Simulation summary

Compound & Space group & System & Functional & Remark & Result & measured \\
\hline
HfCo$_2$ & Fd$\bar{3}$m & neutral interstitial H (H$_{i}$), supercell size: 24 atoms & DFT (PBEsol) & doubtful & net spin magnetization integrated over the cell 4.84 Bohr magnetons & - \\
Sc2Ge2S5 & - & As substituting for S (next to 6 Ge) in a sheet, 20% As & revPBE & - & WF 6.49 eV & - \\
BeZnSe$_2$ & I$\bar{4}$2d & - & DFT (PBE) & - & calculated lowest direct band-gap energy E$_{dir}$ 2.414 eV & - \\
Os & P6$_3$/mmc & neutral interstitial O (O$_{i}$), supercell size: 36 atoms & DFT (PBEsol) & - & maximum host-atom displacement 0.370 Å & - \\
SnSSe & P6$_3$mc & - & HSE06@PBE & - & calculated band gap 1.42 eV & SnSSe (alloy, P-3m1): band gap 1.59 eV (nanostructure, diffuse reflectance) \\
Ga3AsSb2 & I-4m2 & (100) surface, 6.3 Å film & HSE06 hybrid DFT & - & ionization potential 4.97 eV & - \\
TiCo$_7$Al$_6$ & P4/mmm & - & DFT (PBE) & - & cell parameter a 2.887 Å; unit-cell parameter c 19.89 Å & - \\
HfTi$_3$O$_8$ & Pm & neutral O vacancy (VO) (site 8 of 8), 24-atom simulation cell, with respect to the elemental phases & DFT-LDA & - & formation energy 6.31 eV & - \\
Co$_3$Ag & Pmmn & - & DFT (PBE) & doubtful: it includes the strain energy of another functional's geometry & heat of formation 0.33 eV/atom & - \\
AgHF$_2$ & R$\bar{3}$m & - & DFT (PBE) & - & cell parameter a 3.847 Å; unit-cell parameter c 14.04 Å; crystal density 4.067 g/cm3; avg. NN distance r$_{NN}$ 1.491 Å; shortest nearest-neighbor distance 1.148 Å & - \\
Rb$_3$As & P6$_3$/mmc & Si at the As position (SiAs), 1 out of 6 & DFT (PBEsol) & doubtful: it includes the strain energy of another functional's geometry & substitutional energy 2.46 eV & - \\
Sn3GeSe4 & Pm-3m & - & HSE06 hybrid DFT & - & calculated band gap 0.00 eV & - \\
WMoN$_2$ & P3m1 & S at the N position (SN) (site 1 of 8), with 4.17% sulfur & DFT (PBEsol) & - & electronic DOS in a window of about ±0.4 eV centered on the Fermi energy 0.407 states/eV per atom & - \\
ZnN$_2$H$_4$Se & P2$_1$ & Cd at the Zn position (CdZn), 1 out of 4 & DFT (PBEsol) & - & substitutional energy 0.42 eV & - \\
zinc-blende InSb & F-43m & (110) surface, 13.9 Å film & DFT-LDA & - & ionization potential 4.59 eV & ionisation energy 4.77 eV (single crystal, (110) face, 300 K, p-type, 5e14 cm-3, photoelectric emission) \\
wurtzite ZnSe(11$\bar{2}$0) surface & - & d$_{slab}$ = 8.1 Å & DFT (PBEsol) & doubtful: it includes the strain energy of another functional's geometry & γ$_{surf}$ 0.36 J m⁻² & ZnSe (F-43m): surface energy 0.6 J/m² ((110) face, fracture energy, fracture experiments) \\